How well do first-principles methods describe C18H20N2O4S2 (P-1)?

Volume
- calculated, r2SCAN+rVV10: 9.31 Å³/atom
- experiment: 10.05 Å³/atom (293 K, diffraction)